DFT results

[PBEsol] RbYCdN2 (P222), +1.2% biaxial strain in the (100) plane: maximum distance from Cd to its first-shell neighbors = 2.377 angstrom, (100) out-of-plane strain = -0.145 %
[PET-MAD-S 1.6+D3(BJ) (machine-learned potential)] SnSSe (C2/m) (remark: without LO-TO splitting): top zone-centre optical mode = 317 cm⁻¹
[MEAM (force field)] Li7Mg (P-6m2): volume per atom = 21 Å³/atom
[r2SCAN] CuAu-ordered Ga2AsSb (P-4m2), uniaxial [001] strain of -0.5% (remark: doubtful: the gap is so narrow that the bands may be crossed or inverted): calculated lowest direct band-gap energy E_dir = 0.025 eV [measured: unstrained GaAs0.5Sb0.5 (alloy, F-43m): band gap = 0.81 eV]
[vdW-DF-cx] Mg3ZnO4 (P4/mmm), uniaxial [001] strain of -1.2%: volume per atom = 10 Å³/atom
[PBE] Pt6TiSi2 (P-6), (0001)-plane biaxial strain: -2%: DOS within ~0.2 eV of EF = 0.223 states/eV per atom, strain energy = 6.488 meV atom⁻¹, direction-averaged in-plane stress σip (positive for tension) = -3.625 GPa
[PET-OMAD-S (machine-learned potential)] SiNbN2 (I41/amd) (remark: without LO-TO splitting): top zone-centre optical mode = 695 cm⁻¹
[PET-OMat-S+D3(BJ) (machine-learned potential)] Li2TaNbO6 (R3), (0001)-plane biaxial strain: -1.5%: volume per atom = 11 Å³/atom
[LAK] hcp Al, initial structure: hcp: volume per atom = 16 Å³/atom [measured: Al (Fm-3m): volume = 16.60 Å³/atom (diffraction)]
[PBE] NiAs-type CrSe (remark: not the ground state): DOS within ~0.2 eV of EF = 0.576 states/eV per atom, spin polarisation of the electronic states near the Fermi level = 36.17 %, maximum spin magnetic moment on a single atom = 3.557 Bohr magnetons [measured: ordered moment = 2.9 μB (powder, for Cr, in the basal plane, neutron diffraction)]
[PBEsol] TaNbC (P2/m), +1% biaxial strain in the (001) plane: a = 4.982 angstrom, lattice parameter b = 3.133 angstrom, cell parameter along the c axis = 5.333 angstrom, theoretical density = 11.40 g/cm3, average nearest-neighbor distance ⟨dNN⟩ = 2.176 angstrom, minimum first-shell distance around C = 2.175 angstrom
[PBE+D3(BJ)] Sb4Se3SI4 (Pm): electron effective mass m* = 0.32 m0
[PBE] Hf3ZrSe8, 2D sheet, uniaxial Δa/a0 = +1.5%, with a the shortest lattice vector: electron effective mass m* = 0.34 m0
[PBEsol] PbCd6HgSe8 (Pm), +0.5% biaxial strain in the (001) plane (remark: doubtful: the gap is so narrow that the bands may be inverted): electron effective mass m* = 0.14 m0
[PBE] CoVO4 (Cmmm), +1% biaxial strain in the (100) plane: volume per atom = 9 Å³/atom
[MACE-MPA-0 (machine-learned potential)] VSi (F-43m): ΔE (vs. Cmmm phase) = 1280 meV atom⁻¹